BaSrPBr [R3m, rhombohedral] was studied in GGA-PBEsol, where its static k value equals 12.4.

Within GGA-PBEsol, CdTl₂SiSe₄ [I4̄2m, tetragonal] (remark: doubtful) is found to have a static k value of 25.2.

Sr₂AlNbO₆ [Fm3̄m, cubic] (-0.8% uniaxial strain along [110]) was studied in r2SCAN+D3(BJ)-ATM, where its static k value equals 24.4. Experiment gives unstrained Sr2AlNbO6 (Fm-3m) a static permittivity of 18.7 (polycrystal, 90 K, capacitance bridge).

Within r²SCAN, ZnGeP2 [Pna21] is found to have a static k value of 11.7. In experiments on ZnGeP2 (chalcopyrite, I-42d), the static permittivity is 11.48.